Calculated properties

We ran PBE on WMoN2 in C2/m (+1% uniaxial strain along [010], other dimensions held) and found that its avg. NN distance rNN is 2.179 Å, its shortest W nearest-neighbour distance is 2.161 Å and its longest W–neighbour distance in the first coordination sphere is 2.199 Å.
When ordered MnS0.5Se0.5 in R-3m, #166 (+3.6% (11-20) biaxial strain) is calculated with PBEsol (remark: not the ground state), the lattice constant c is 18.23 Å, the D_calc is 5.357 g/cm³, the avg. NN distance rNN is 2.523 Å, the shortest Mn nearest-neighbour distance is 2.489 Å, the longest Mn–neighbour distance in the first coordination sphere is 2.697 Å and the out-of-plane strain normal to (11-20) is -2.092 %.
When KPtS6I in P312, #149 is calculated with PBEsol, the a is 6.144 Å, the lattice constant c is 7.396 Å, the D_calc is 3.801 g/cm³, the avg. NN distance rNN is 2.456 Å, the shortest Pt nearest-neighbour distance is 2.346 Å and the longest Pt–neighbour distance in the first coordination sphere is 2.346 Å.
We ran r²SCAN on FeMnSbO6 in P42nm, #102 and found that its magnetic moment per atom is 0.89 μ_B/atom.
We ran PBEsol on tetragonal SrZrO3 in I4/mcm (remark: doubtful: it includes the strain energy of another functional's geometry) and found that its E_form is -3.51 eV per atom. In experiments on SrZrO3 (orthorhombic perovskite, Pnma), the formation enthalpy is -1768 kJ/mol (powder, 298.15 K, emf third-law analysis combined with binary oxide data).
We ran PBEsol on FePtNi2 in F-43m, #216 (remark: doubtful: a missing or small moment may come from starting with too little spin, or none) and found that its E_form is 0.23 eV per atom.
We ran PBE on zinc orthosilicate-II (+1.2% [001] uniaxial strain) (remark: doubtful) and found that its harmonic average of the effective mass of holes over crystal directions is 3.020 m_e.
We ran PBE on In in C2/m and found that its D_calc is 6.861 g/cm³, its avg. NN distance rNN is 3.199 Å, its a is 3.429 Å, its b-axis length is 5.672 Å, its lattice constant c is 3.199 Å and its conventional unit cell angle β is 116.7 degrees. In the lab, In (distorted fcc, I4/mmm) shows a density of 7.3 g/cm³.
We ran PET-OMAD-S (machine-learned potential) on YSc2AlN4 in P1, #1 (P1 chemical order, 58% hetero-pairs) and found that its average volume per atom is 11.4 Å³/atom.
We ran r²SCAN+D3(BJ)-ATM on a sheet of ZrTiTe4 (-1.2% biaxial strain in its plane) (remark: doubtful) and found that its frequency of the lowest Γ-point optical mode (negative values denote imaginary frequencies) is 57.30 1/cm.
When ordered W0.5Mo0.5Te2 in P-6m2, #187 is calculated with rSCAN (remark: doubtful), the harmonic average of the effective mass of holes over crystal directions is 0.540 m_e.
We ran HSE06@PBE on CdI2-type hafnium(IV) sulfide (biaxially strained by -3.6% in the (0001) plane, cell otherwise fixed) and found that its calculated energy gap is 1.25 eV. Experiment gives unstrained HfS2 (1T, CdI2-type, P-3m1) a band gap of 1.99 eV (300 K, optical absorption).
When Ta4Mo2RuCo in R-3m, #166 (-2% (0001) biaxial strain) is calculated with PBEsol, the magnetic moment per atom is 0.14 μ_B/atom.
When SnAs2S2Te2 in I-4m2, #119 is calculated with MACE-MPA-0 (machine-learned potential), the E_form is 0.07 eV per atom.
When stannous selenide in P63mc, #186 is calculated with PBE (remark: doubtful: it includes the strain energy of another functional's geometry), the ΔE relative to Pnma is 101.3 meV atom⁻¹.
When cubic barium zirconium oxide in Pm-3m, #221 (-1.5% (001) biaxial strain) is calculated with GLLB-SC, the calculated direct band gap is 6.290 eV. In the lab, unstrained BaZrO3 (cubic perovskite, Pm-3m) shows a smallest direct gap of 5.3 eV (Gamma-Gamma).